1. O₆Sn₅Zn in No. 8: PBE+D3(BJ) hole mass (harmonic mean over directions) 0.740 m_e
2. beta-Ge₂Hg₃K₂S₈: DFT-PBE lattice constant a 9.855 Å, lattice constant b 8.664 Å, lattice constant c 9.868 Å, density 4.279 g/cm³, mean distance to the nearest neighbour 2.413 Å, β of the conventional cell 94.77 °; vs experiment: a = 9.595, b = 8.361, c = 9.664 Å (single crystal, 293 K, single-crystal X-ray diffraction, on the paper's own axes); Ge2Hg3K2S8 (orthorhombic, Aea2): density = 4.674 g/cm³ (calculated from X-ray cell)
3. In₃O₆Sc in No. 146, under uniaxial strain of +2% in the [112̄0] direction: DFT (LDA) mean electron effective mass 0.27 m_e
4. OZr₃ in No. 182, (101̄0) biaxial strain, ε = +1%: MACE-MPA-0 (machine-learned potential) volume 18 Å³/atom; vs experiment: unstrained OZr3 (R-3c): volume = 17.83 Å³/atom (diffraction)
5. BaO₆SnZr₂ in No. 25, (010) biaxial strain, ε = -1.2%: DFT (r2SCAN) (remark: doubtful) hole mass (harmonic mean over directions) 1.984 m_e
6. h-boron nitride, under uniaxial strain of -1% in the [112̄0] direction: rev-vdW-DF2 mean electron effective mass 0.52 m_e
7. Co₉Ta₂W in No. 160: DFT-PBEsol lattice constant a 5.069 Å, lattice constant c 18.42 Å, density 13.08 g/cm³, mean distance to the nearest neighbour 2.451 Å
8. NiSi in Fm-3m: LAK (remark: doubtful: it includes the strain energy of another functional's geometry) energy relative to the Pnma structure 602.1 meV/atom
9. BiFeO₆Sc₂ in No. 8, (001) biaxial strain, ε = -2%: PET-OMat-S (machine-learned potential) volume 17 Å³/atom
10. L10 CuNi: DFT-PBEsol (remark: doubtful) density of states within about 0.2 eV of the Fermi level 1.161 states/eV per atom
11. AlSc4N5 in I4/m: PET-OMat-S (machine-learned potential) (remark: without LO-TO splitting) highest zone-center phonon frequency 583 cm-1
12. cubic perovskite rubidium zinc fluoride, (111) biaxial strain, ε = +1.5%: DFT-PBE lattice constant a 4.215 Å, density 4.612 g/cm³, mean distance to the nearest neighbour 2.277 Å, shortest distance from Rb to its first shell of neighbours 2.955 Å, longest distance from Rb to its first shell of neighbours 3.006 Å, strain normal to the (111) plane -1.090 %; vs experiment: unstrained RbZnF3 (cubic perovskite, Pm-3m): a = 4.11 Å (low-temperature phase)